{"formula": "rhombohedral strontium subnitride", "sg": "#166", "xc": "GGA-PBE", "incompressibility [GPa]": 26, "measured": "bulk modulus = 33 GPa (synchrotron powder XRD in a diamond-anvil cell at room temperature)"}
{"formula": "hexagonal tantalum mononitride", "sg": "#194", "xc": "MACE-MPA-0 (machine-learned potential)", "volume per atom [Å3/atom]": 10.9, "measured": "volume = 9.89 Å³/atom (diffraction)"}
{"formula": "cubic Ag2Na", "sg": "#227", "case": "+1% biaxial strain in the (001) plane", "xc": "GGA-PBE", "near-Fermi-level density of states (DOS, window half-width ≈ 0.2 eV) [states/eV per atom]": 0.273, "energy relative to the unstrained structure [meV/atom]": 0.913, "mean in-plane stress σ∥ (positive = tensile) [GPa]": 0.648}
{"formula": "TiRu", "sg": "Pm-3m", "case": "on the lattice of ZrRu", "xc": "GGA-PBEsol", "near-Fermi-level density of states (DOS, window half-width ≈ 0.2 eV) [states/eV per atom]": 0.285, "orientationally averaged unscreened plasma frequency [eV]": 3.829, "direction-averaged ρλ [10⁻¹⁶ Ω m²]": 20.44}
{"formula": "trigonal lanthanum oxyselenide", "sg": "#164", "case": "+0.75% uniaxial strain along [0001]", "xc": "HSE06@PBE", "theoretical min. direct gap [eV]": 3.909}
{"formula": "alpha-titanium", "sg": "#194", "case": "at 5 GPa", "xc": "GGA-PBEsol", "remark": "without LO-TO splitting", "highest optical phonon frequency at Γ [cm⁻¹]": 219}
{"formula": "monteponite (cadmium(II) oxide)", "xc": "GGA-PBE", "remark": "doubtful", "near-Fermi-level density of states (DOS, window half-width ≈ 0.4 eV) [states/eV per atom]": 0.048}
{"formula": "perovskite CMgNi3", "xc": "GGA-PBE", "volume per atom [Å3/atom]": 11.2}
{"formula": "TaMo", "sg": "Pm-3m", "xc": "GGA-PBE", "near-Fermi-level density of states (DOS, window half-width ≈ 0.2 eV) [states/eV per atom]": 0.591, "Fermi velocity averaged over the Fermi surface [10⁵ m/s]": 8.001, "orientationally averaged unscreened plasma frequency [eV]": 8.161, "direction-averaged ρλ [10⁻¹⁶ Ω m²]": 6.672}
{"formula": "trigonal Ga2InN3", "sg": "#156", "case": "on the lattice of InAl2N3", "xc": "r²SCAN", "theoretical E_gap [eV]": 0.97}
{"formula": "calcite-type scandium borate", "sg": "#167", "xc": "GGA-PBE", "effective mass of electrons [m_e]": 1.55}
{"formula": "rock-salt lead(II) selenide", "sg": "#225", "xc": "PBE0", "theoretical min. direct gap [eV]": 1.351, "measured": "smallest direct gap = 0.29 eV (rocksalt, 300 K, direct)"}